Calculated properties

| Crystal | Space group | Case | experimental value | Theory | Remark | Result |
|---|---|---|---|---|---|---|
| Co2 Fe1 Ga2 In2 | Fmmm, No. 69 | - | - | HISS | doubtful | formation energy referenced to the I4/mmm phases of FeCo2In4 and FeCo2Ga4 38.19 meV/atom |
| rock-salt GaN | Fm-3m | - | GaN (P63mc): volume = 11.52 Å³/atom (diffraction) | r2SCAN+D3(BJ) | - | volume 9 Å³/atom |
| Li2 Mg1 Sn1 Te4 | P2/m, No. 10 | - | - | PET-OMat-S (machine-learned potential) | - | bulk modulus B_0 30 GPa |
| Al2 N1 P1 | P-4m2, No. 115 | -1.6% [100] uniaxial strain | - | r²SCAN | - | E(ε) − E(0) 2.092 meV/atom; applied uniaxial stress (σ > 0 for tension) -2.887 GPa |
| FeAl | Imma | +3% biaxial strain in the (001) plane | - | r2SCAN+rVV10 | - | magnetization M 1.1 μ_B/atom |
| Ba2 Bi2 O2 S1 Te2 | C2/m, No. 12 | - | - | HSE06 | - | average distance from S to its 2 nearest neighbors 2.961 Å; average distance from Te to its 2 nearest neighbors 3.073 Å |
| dicobalt silicide (Co2Si) | P-62m, No. 189 | - | - | LDA | - | magnetization M 0.5 μ_B/atom |
| Cd1 Cu2 S2 Sn1 Te2 | Fmm2, No. 42 | - | - | r²SCAN | - | Γ-point frequency of the computational cell's topmost phonon branch 293.0 cm^-1 |
| Li2BaO2 | P-3m1 | - | - | BEEF-vdW | - | lowest Γ-point phonon frequency excluding acoustic modes (imaginary reported as negative) 133.6 cm^-1 |
| Au2HgGeTe4 | I-42m | - | - | OFR2 | - | volume 31 Å³/atom |
| diindium sulfide (In2S) | Cmcm, No. 63 | - | In2S (phase not stated): density = 5.87 g/cm³ | r²SCAN | - | density ρ 5.863 g cm⁻³; average nearest-neighbor distance 2.761 Å; lattice parameter along the a axis 3.948 Å; unit-cell parameter b 12.63 Å; unit cell dimension c 5.948 Å; average distance from the S site to its 6 nearest neighbors 2.844 Å |
| In2VAsO8 | Amm2 | - | - | PET-OMAD-S (machine-learned potential) | - | Hill-averaged shear modulus G_H 41.06 GPa; aggregate Young's modulus Y (VRH) 104.7 GPa; Γ-point frequency of the computational cell's topmost phonon branch 914.4 cm^-1; formation energy referenced to the Cmcm phases of InVO4 and InAsO4 2.307 meV/atom; Poisson's ratio (Hill) 0.275; speed of sound (longitudinal, polycrystalline) 5.165 km s⁻¹ |
| Cr1 Fe1 Se2 | P-4m2, No. 115 | - | - | rVV10 | not the ground state | lowest Γ-point phonon frequency excluding acoustic modes (imaginary reported as negative) 101.8 cm^-1 |
| Ag1 Pt1 | P4/mmm, No. 123 | superlattice, 1/1 stacking | - | MS2 | - | mean density of states in a window of roughly ±0.4 eV centred on E_F 0.830 states/eV per atom; directionally averaged bare plasma frequency 6.951 eV; free-carrier plasma energy in the ab plane 7.684 eV; intraband plasma energy for polarisation parallel to the c axis 5.183 eV; direction-averaged ρλ 8.293 10⁻¹⁶ Ω m²; ρλ figure of merit for basal-plane transport 6.755 10⁻¹⁶ Ω m² |
| Zn5 Zr1 | P2/m, No. 10 | - | - | PBEsol | - | volume 15 Å³/atom |
| zinc-blende BP | F-43m | +2% uniaxial strain along [110], other dimensions held | unstrained BP (zincblende, F-43m): electronic permittivity = 8.6, refractive index = 3.1 (visible range) | r2SCAN+D3(BJ)-ATM | - | lowest Γ-point phonon frequency excluding acoustic modes (imaginary reported as negative) 796.5 cm^-1; mean electronic dielectric constant ε_∞ 8.759; direction-averaged n(0) 2.960 |
| F2 H1 Na3 | Immm, No. 71 | - | - | LDA | doubtful | hole effective mass (harmonic mean over directions) 2.984 m_0 |
| Cr1 Cu2 S4 | P-42m, No. 111 | - | - | LDA | - | Hill-averaged shear modulus G_H 17.62 GPa; aggregate Young's modulus Y (VRH) 45.78 GPa; C11 132.4 GPa; C12 19.56 GPa; C13 11.34 GPa |
| HgCN2 | P21/c | -2.4% uniaxial strain along [001] | unstrained HgCN2 (P21/c): volume = 15.25 Å³/atom (diffraction) | rVV10 | - | volume 16 Å³/atom |
| Co3 Fe2 Ge1 | P-3m1, No. 164 | - | - | SevenNet-l3i5 (machine-learned potential) | - | lowest Γ-point phonon frequency excluding acoustic modes (imaginary reported as negative) 83.74 cm^-1 |
| Au1 Si1 Sr1 | P63/mmc, No. 194 | - | - | HSE06 | - | volume 25 Å³/atom |
| NiAs-type titanium(II) sulfide | - | +3% [11-20]/[1-100] shear strain | - | r²SCAN | without LO-TO splitting | highest-frequency Γ mode without LO–TO splitting 346 cm^-1 |
| La3 O7 Ta1 | Cmcm, No. 63 | lattice parameters set to Y3TaO7 values | - | r²SCAN | - | low-frequency dielectric constant 20 |
| Ga1 Ge1 Na1 O4 | I-4, No. 82 | - | - | revTPSS | - | CBM effective mass 0.41 m_0 |